Simulation summary

compound, symmetry, case, theory, theoretical bandgap energy [eV], lab value
YNbO4, P21, -, GW (G0W0 from PBE), 4.4, "YNbO4 (monoclinic fergusonite, C2/c): band gap 4.55 eV (powder, UV-vis diffuse reflectance)"
TiCoPtAl, Pmmm, -, DFT-PBEsol, 0.0, -
SbGaSe₂S, -, two-dimensional (2D) nanosheet, PBE+D3, 0.7, -
BiSbTe₃, -, "two-dimensional (2D) nanosheet, two layers, parallel, Te over Sb", PBE+D3(BJ), 0.6, -
Ruddlesden–Popper Li₂SrNb₂O₇, I4/mmm, -, PBE0@PBE, 4.2, -
LaLuGeI₂, -, two-dimensional (2D) nanosheet, WC, 0.2, -
Mg₃SSe₂, I-4m2, -, DFT-r2SCAN, 3.5, -
KTlPb₂I₆, C2/m, 2 + 2 superlattice, HSE06@PBE, 2.8, -